Simulation summary

WC-type NbN | DFT-PBEsol | volume 10.7 Å^3/atom; vs expt.: volume = 10.44 Å³/atom (diffraction)
HgZnSe2 (space group #156), P = 3 GPa | DFT-HSE06 | theoretical E_gap 0.69 eV
Li2Fe2PAs (space group #99) | DFT-PBE | density of states N(E) averaged over approximately E_F ± 0.2 eV 0.564 states/eV per atom
YAl2N3 (space group Cmc21), +2% uniaxial strain along [010], other dimensions held | HSE06@PBE | theoretical E_gap 3.66 eV
Pd2Si (space group P-62m), at 2.5 GPa | DFT-PBEsol | a 6.461 Å | unit-cell parameter c 3.410 Å | ρ_calc 9.733 g/cc | average distance from each atom to its closest neighbor 2.452 Å | shortest Si–X distance (X in the first shell) 2.404 Å | maximum distance from Si to its first-shell neighbors 2.619 Å; vs expt.: Pd2Si (Fe2P type (C22), P-62m) at ambient pressure: a = 6.496 Å (Pd-rich limit); Pd2Si (P-62m) at ambient pressure: density = 9.59 g/cm³
GaTa (space group #65), -3% axial strain in the [010] direction | DFT (LDA) (remark: doubtful) | strain energy E_s 6.757 meV atom⁻¹
Lu2GaAlO6 (space group #8) | MACE-MPA-0 (machine-learned potential) | formation energy per atom -3.21 eV atom⁻¹
Sn2SSe, 2D form | DFT-r2SCAN (remark: doubtful: it relaxed to a cell whose proportions differ from the given one's by over 8%) | VBM depth below vacuum 4.85 eV
cubic Laves phase ZrW2, -3.6% (001) biaxial strain | EAM (force field) | strain energy E_s 59.24 meV atom⁻¹ | mean in-plane stress σ_∥ (positive = tensile) -14.84 GPa
K2TaNbO6 (space group #123), strained +4.5% in shear between [110] and [001] | DFT-PBE (remark: doubtful) | electron band mass 0.39 m₀
fluorite-type PtGa2 (space group #225) | PET-OMat-S (machine-learned potential) | compression modulus 93 GPa
Pb2SSe (space group Amm2) | rev-vdW-DF2 | volume 27.4 Å^3/atom
SiGe (space group #166) | GFN1-xTB (tight binding) (remark: doubtful: the gap is so narrow that the bands may be crossed or inverted) | theoretical E_gap 0.11 eV; vs expt.: Si0.5Ge0.5 (alloy, amorphous): optical gap = 1.43 eV (film, hydrogenated a-Si,Ge:H, about 50 at.% Ge, magnetron sputtered, Tauc plot)
CuMnP (space group #129), +1.2% axial strain in the [100] direction | DFT-PBE | unit-cell parameter c 6.156 Å | ρ_calc 6.571 g/cc | average distance from each atom to its closest neighbor 2.308 Å | shortest Mn–X distance (X in the first shell) 2.247 Å | maximum distance from Mn to its first-shell neighbors 2.247 Å | mean transverse strain ε_trans -0.272 %
BiCrO3 (space group #155), -3% axial strain along [0001] at fixed cross-section | DFT-PBEsol | lowest q = 0 optical phonon frequency ν_opt (minus sign if imaginary) 81.57 1/cm
Sn4C3Ge (space group #156), +2% axial strain in the [1-100] direction | rev-vdW-DF2 | mean transverse strain ε_trans -0.601 %
As4S3Se3, sheet | HSE06@PBE (remark: doubtful) | VBM depth below vacuum 5.86 eV
Ga4AlPAs4 (space group Cm), +0.75% biaxial strain in the (001) plane | DFT-PBEsol | hole conductivity effective mass (directional harmonic mean) 0.128 m₀ | strain energy E_s 1.051 meV atom⁻¹ | mean in-plane stress σ_∥ (positive = tensile) 1.004 GPa
LaAgTa2O7 (space group #119), -3% axial strain in the [110] direction | r²SCAN+D3(BJ) | theoretical minimum direct band gap 1.673 eV
Ge3Si5 (space group #38), (100) in-plane biaxial strain of +2%, no out-of-plane cell relaxation | DFT-r2SCAN | electron band mass 0.20 m₀
VOCl (space group #13) | DFT-HSE06 | magnetic moment 0.00 μ_B/atom
In2ClBr (space group #166) | PET-OMat-S (machine-learned potential) | formation energy per atom -0.87 eV atom⁻¹
InGa4As5 (space group #160) | PET-OMat-S (machine-learned potential) | volume 25.0 Å^3/atom
In2Ga2Sb3P (space group #160), +4.5% axial strain along [11-20] at fixed cross-section | DFT (LDA) (remark: doubtful: it includes the strain energy of another functional's geometry) | strain energy E_s 37.30 meV atom⁻¹
Ta2Nb2C2TeS (space group #25), +3% axial strain in the [010] direction | RPBE | theoretical E_gap 0.00 eV
RbZrFeAs2 (space group #119), spin-paired calculation | DFT-r2SCAN (remark: doubtful: it includes the strain energy of another functional's geometry) | E − E_FM (reference started ferromagnetic) 1443 meV per Fe atom
BaSrZr2O6 (space group Fm-3m), +2.25% shear strain between [110] and [001] | PET-OMAD-S (machine-learned potential) | strain energy E_s 1.715 meV atom⁻¹ | shear stress 1.696 GPa
Ga4Al2P3Sb3 (space group P-4m2), +2.4% uniaxial strain along [110], other dimensions held | DFT-PBE | average distance from each atom to its closest neighbor 2.515 Å | shortest Al–X distance (X in the first shell) 2.460 Å | maximum distance from Al to its first-shell neighbors 2.656 Å
SnGeSeTe (space group R3m), +1% uniaxial strain along [0001] | DFT (LDA) | volume 26.1 Å^3/atom
InSn (space group #221) | DFT-PBEsol | a 3.728 Å | ρ_calc 7.484 g/cc | average distance from each atom to its closest neighbor 3.229 Å
MgCu3O4 (space group #99) | rev-vdW-DF2 | density of states N(E) averaged over approximately E_F ± 0.2 eV 0.348 states/eV per atom
InGaS2, 2D form, keeping the InGaSe2 lattice | DFT-PBEsol (remark: without LO-TO splitting) | ω_max(Γ) 301 1/cm